{"formula": "CoCu4Al5", "sg": "C2/m", "xc": "LDA", "calculated band gap [eV]": 0.00}
{"formula": "Y2Sc4InN7", "sg": "Imm2, orthorhombic", "case": "V_Sc^{0} (site 2 of 4), vs. pure elements, 28 atoms/cell", "xc": "MS1", "remark": "doubtful: it includes the strain energy of another functional's geometry", "formation energy [eV]": 9.36}
{"formula": "(101) CaY4Pt5 surface", "sg": "P4/mmm, tetragonal", "case": "t_film = 10.2 Å", "xc": "r²SCAN", "mean distance to the nearest neighbour [Å]": 2.833, "distance between the film's outermost nuclei [Å]": 9.032, "shortest distance between two atoms [Å]": 2.753}
{"formula": "Hf2ZrIrAu2Al3", "sg": "Amm2, orthorhombic", "case": "Ti_Zr, 1 out of 4", "xc": "MS1", "density of states within about 0.4 eV of the Fermi level [states/eV per atom]": 0.520}
{"formula": "(101) TiNb2Ga4 surface", "sg": "I4/mmm, tetragonal", "case": "t_film = 12.6 Å", "xc": "GGA-PBEsol", "work function [eV]": 4.54}
{"formula": "La2PdNiCu", "sg": "P21/m", "xc": "r²SCAN", "volume [Å³ per atom]": 21.8}
{"formula": "(100) SrAg2SbAs surface", "sg": "P4/nmm, tetragonal", "case": "t_film = 6.9 Å", "xc": "r²SCAN", "calculated band gap [eV]": 0.00}
{"formula": "zircon-type ZrSiO4", "case": "As_Si, 1 out of 6", "xc": "HLE17", "calculated widest gap near the Fermi level [eV]": 2.379, "calculated gap between filled and empty levels [eV]": 0.101, "expt.": "undoped ZrSiO4 (I41/amd): band gap = 7.1 eV (estimate from synchrotron-excited luminescence spectra)"}
{"formula": "Zr3S5Te", "case": "P substituting for S (site 1 of 2) in a sheet, 1 in 20", "xc": "r2SCAN+D3(BJ)", "remark": "doubtful", "work function [eV]": 6.33}
{"formula": "TaWMo4Al2", "sg": "R-3m", "xc": "SOGGA", "density of states within about 0.2 eV of the Fermi level [states/eV per atom]": 0.893}
{"formula": "CaLaAsSe", "sg": "R3m", "case": "(11-20) surface, 10.7 Å film", "xc": "HISS", "ionization potential [eV]": 4.22}
{"formula": "MgIr2O6", "sg": "P4_2/mnm, tetragonal", "xc": "GGA-PBEsol", "bulk modulus [GPa]": 224}
{"formula": "MgYCu4", "sg": "F-43m, cubic", "case": "Au_Cu, 1 out of 16", "xc": "r2SCAN+rVV10", "density of states within about 0.4 eV of the Fermi level [states/eV per atom]": 0.431}
{"formula": "SrVO2H", "sg": "P4/mmm", "xc": "PBEsol+U", "density of states within about 0.4 eV of the Fermi level [states/eV per atom]": 0.047, "spin polarisation near the Fermi level [%]": 100, "largest spin moment on one atom [μB]": 1.837, "expt.": "ordered moment = 1.56 μB (for V)"}
{"formula": "Rb2K2RhO4", "sg": "C2/m", "xc": "LDA", "largest spin moment on one atom [μB]": 1.506}
{"formula": "CrFeSb4", "sg": "P2/m, monoclinic", "xc": "GGA-PBEsol", "volume [Å³ per atom]": 20.4}
{"formula": "ordered Rb1.5K0.5ZnGe", "sg": "Pm, monoclinic", "case": "Ba_Rb (site 3 of 3), 1 out of 12", "xc": "GGA-PBEsol", "remark": "doubtful", "net spin moment of the cell [μB]": 0.250, "largest spin moment on one atom [μB]": 0.019}
{"formula": "MgBeSi2P4", "sg": "I-4, tetragonal", "xc": "PET-OMAD-S (machine-learned potential)", "formation energy [eV per atom]": -0.35}
{"formula": "(10-10) Ti4Ru surface", "sg": "R-3m, rhombohedral", "case": "t_film = 8.9 Å", "xc": "HSE06", "calculated band gap [eV]": 0.00}
{"formula": "(10-11) Sc2Hf3N4 surface", "sg": "P-3m1, trigonal", "case": "t_film = 8.1 Å", "xc": "HSE06", "remark": "doubtful: it includes the strain energy of another functional's geometry", "surface energy [J/m²]": 2.32}
{"formula": "Ti2In5", "case": "slab model of the (100) surface, approximately 10 Å thick, with Ga on the outermost In sites", "xc": "GGA-PBEsol", "density of states within about 0.2 eV of the Fermi level [states/eV per atom]": 0.873, "spin polarisation near the Fermi level [%]": 3.44, "largest spin moment on one atom [μB]": 0.680}
{"formula": "PdAuBi6", "sg": "R-3", "case": "(11-20) surface, 7.0 Å film", "xc": "r2SCAN+SOC", "work function [eV]": 4.10}
{"formula": "(11-20) In4N3As surface", "sg": "P3m1, trigonal", "case": "t_film = 9.2 Å", "xc": "N12", "remark": "doubtful: it includes the strain energy of another functional's geometry", "surface energy [J/m²]": 0.56}
{"formula": "PtNb2S6", "case": "V_S^{0} (site 1 of 3) in a sheet, supercell of 27 atoms", "xc": "r²SCAN", "remark": "doubtful", "work function [eV]": 5.49}